PbF2 [P42/mnm, tetragonal] (2.5 GPa) was studied in PET-OMAD-S+D3(BJ) (machine-learned potential), where its volume equals 19 Å³/atom. In experiments on PbF2 (Fm-3m) at ambient pressure, the volume is 18.02 Å³/atom (diffraction). ordered Cd0.8Hg0.2S [P3m1, trigonal] (P3m1 configuration, 20% heteroatomic pairs) was studied in PET-OMAD-S (machine-learned potential), where its volume equals 25 Å³/atom.